Calculated properties

crystal, symmetry, case, measured, theory, volume per atom [Å3/atom]
ordered Mg₀.₆Zn₀.₄Se₀.₄Te₀.₆, "Imm2, orthorhombic", -, -, r2SCAN meta-GGA, 28.8
C10H2F4O2Se, P-1, -, -, HSE06+D3, 12.3
L12 Pt₃Co, -, +0.75% uniaxial strain along [110], unstrained Pt3Co (Pm-3m): volume = 14.06 Å³/atom (diffraction), MACE-MPA-0 (machine-learned potential), 14.7
V4TiC5, R-3m, at 1.5 GPa, -, DFT (PBEsol), 8.9
AlNi₂PtSc₄, "R3̄m, rhombohedral", -1% biaxial strain in the (0001) plane, -, PET-OMAD-S (machine-learned potential), 16.6
In₄P₂BiSb, "Pmm2, orthorhombic", -1% uniaxial strain along [100], -, r2SCAN meta-GGA, 30.8
ordered In₀.₅GaAl₀.₅PN, "P2, monoclinic", -2% uniaxial strain along [010], -, DFT (PBEsol), 16.2
LaY5Sc2O12, P1, -, -, r2SCAN meta-GGA, 14.5